First-principles data

Crystal & Symmetry & Case & Theory & Remark & Result & lab value \\
\hline
CdHgS2 & P-4m2 & - & PBEsol & - & energy per atom referenced to the R3m atomic arrangement 0.219 meV/atom & - \\
Ru3 W2 & Fmmm, No. 69 & at the lattice parameters of W2Mo3 & PBE & - & calculated electronic band gap 0.00 eV & - \\
tantalum dioxide fluoride & P4/mmm, No. 123 & -1.2% uniaxial strain parallel to [001] & PET-MAD-S 1.6 (machine-learned potential) & - & cell volume per atom 15.0 Å³ per atom & - \\
Al1 P2 Sc1 & P3m1, No. 156 & - & WC & - & enthalpy of formation -0.71 eV per atom & - \\
N3 Nb1 Ta2 & P-6, No. 174 & - & SevenNet-l3i5 (machine-learned potential) & - & lowest q = 0 optical phonon frequency ν_opt (minus sign if imaginary) 117.1 cm-1 & - \\
PbSnSSe & P-6m2 & at 1 GPa & r2SCAN+rVV10 & - & relative volume change -5.955 % & - \\
molybdic oxide & - & atomically thin sheet, uniaxial strain of -1% in the sheet plane, transverse to the shortest primitive vector & r2SCAN & - & E_vac − E_CBM 6.82 eV & - \\
Hf2 Nb1 O8 Ti1 & Cmm2, No. 35 & - & optB88-vdW & - & D(E) averaged from about 0.4 eV below to about 0.4 eV above EF 0.402 states/eV per atom; electron spin polarization in an energy window around EF 50.69 %; maximum local spin moment 0.430 μB & - \\
Al1 B5 N3 P3 & Amm2, No. 38 & - & r2SCAN+rVV10 & - & average electron effective mass 0.26 m_e & - \\
Cu1 Pd1 Sn2 & Pnnm, No. 58 & at the lattice parameters of AuCuSn2 & LDA & - & D(E) averaged from about 0.2 eV below to about 0.2 eV above EF 0.481 states/eV per atom & - \\
Mo3ReS8 & P-6m2 & -1.2% biaxial strain in the (0001) plane & GFN1-xTB (tight binding) & doubtful: it relaxed to a cell whose proportions differ from the given one's by over 8% & cell volume per atom 17.4 Å³ per atom & - \\
rock-salt LiCl & Fm-3m & - & MACE-MPA-0 (machine-learned potential) & - & cell volume per atom 17.4 Å³ per atom & volume 17.00 Å³/atom (diffraction) \\
lutecium & P6_3/mmc, No. 194 & - & PBEsol & without LO-TO splitting & maximum zone-center phonon frequency (no LO-TO splitting) 127 cm-1 & - \\
Hg1 O6 Tl5 V1 & P-31c, No. 163 & - & PBE+U & - & enthalpy of formation -0.98 eV per atom & - \\
ordered Sc0.5Al0.5N & P4/mmm, No. 123 & +1.5% biaxial strain parallel to (100) & PBE & - & cell volume per atom 10.4 Å³ per atom & - \\
KNaHI & P4mm & - & PBE & - & cell volume per atom 32.8 Å³ per atom & - \\
Mg6 S3 Se2 Te1 & P3m1, No. 156 & - & PBE & - & hole effective mass mh* harmonically averaged over directions 0.488 m_e & - \\
CrTiNbN3 & P3m1 & -2% biaxial strain in the (0001) plane & PBE & - & lattice parameter a 2.970 angstrom; length of lattice vector c 14.97 angstrom; crystallographic density Dx 6.819 g/cc; mean NN distance 2.101 angstrom; d_min(Cr–first shell) 2.048 angstrom; largest Cr–ligand distance in the first coordination shell 2.083 angstrom & - \\
LiBiHfZrO6 & I-4 & - & SevenNet-l3i5 (machine-learned potential) & - & lowest q = 0 optical phonon frequency ν_opt (minus sign if imaginary) -261.6 cm-1 & - \\
Mo1 Si2 Zr1 & Pmm2, No. 25 & at the lattice parameters of TiMoSi2 & LDA & - & D(E) averaged from about 0.2 eV below to about 0.2 eV above EF 0.400 states/eV per atom; average vF 6.095 10⁵ m/s & - \\
Ag1 As2 Ca1 Co1 & I-4m2, No. 119 & - & PBEsol & not the ground state & net magnetization 0.17 μB per atom & - \\
Cu3O2Se & P-6m2 & - & PBEsol & - & lattice parameter a 3.475 angstrom; length of lattice vector c 15.39 angstrom; crystallographic density Dx 6.222 g/cc; mean NN distance 1.936 angstrom; d_min(Se–first shell) 1.838 angstrom; largest Se–ligand distance in the first coordination shell 1.838 angstrom & - \\
Ba2 Hf2 O5 S1 & Pmm2, No. 25 & at the lattice parameters of Ba2Ti2O5S & PBE & - & mean NN distance 2.202 angstrom; mean first-shell distance at the Hf site 1.977 angstrom & - \\
HfZrS4 & P-3m1 & -1.6% uniaxial strain along [1-100] & PBE+D3(BJ) & - & lowest q = 0 optical phonon frequency ν_opt (minus sign if imaginary) 29.79 cm-1; mean electronic dielectric constant ε∞ 9.854; zero-frequency electronic refractive index (directional average) 3.139 & - \\
As1 Sb1 Se1 Te2 & - & atomically thin sheet & HSE03 & - & VBM depth below vacuum 5.18 eV & - \\
B2 PdCu & - & - & PBE & - & average vF 3.892 10⁵ m/s & - \\
Cr1 Mo7 N8 & P3m1, No. 156 & - & PET-OMat-S (machine-learned potential) & - & cell volume per atom 9.9 Å³ per atom & - \\
Pt1 Si4 Zr1 & Amm2, No. 38 & - & PBEsol & - & D(E) averaged from about 0.2 eV below to about 0.2 eV above EF 0.470 states/eV per atom & - \\
MgO & Fm-3m & - & r2SCAN & - & melting point 3165 K; Hill-averaged Poisson ratio 0.184; polycrystalline longitudinal sound velocity 9.944 km s⁻¹; transverse wave speed cT in a polycrystalline solid 6.186 km s⁻¹; Debye temperature from elastic constants 967.8 K & melting point 2800 °C, or 3073 K (periclase, approximate value), Poisson's ratio 0.173 (treated as isotropic solid), longitudinal speed of sound 9.707 km/s (rock salt, 300 K, Hill average of single-crystal elastic constants, ultrasonic pulse), transverse speed of sound 6.051 km/s (rock salt, 298 K, Hill average of single-crystal elastic constants, ultrasonic pulse), Debye temperature 946 K (periclase, single crystal) \\
ordered W0.5Mo0.5Se2 & - & atomically thin sheet, biaxial strain ε∥ = +1% & PBE & - & calculated electronic band gap 1.37 eV & - \\
ordered Ga0.2Al0.8P & Cm, No. 8 & +1% biaxial strain parallel to (001) & PBE0@PBE & - & calculated electronic band gap 2.79 eV & - \\
ordered Hf0.75Zr0.25S2 & P-4m2, No. 115 & - & LAK & doubtful: it includes the strain energy of another functional's geometry & enthalpy of formation -1.53 eV per atom & - \\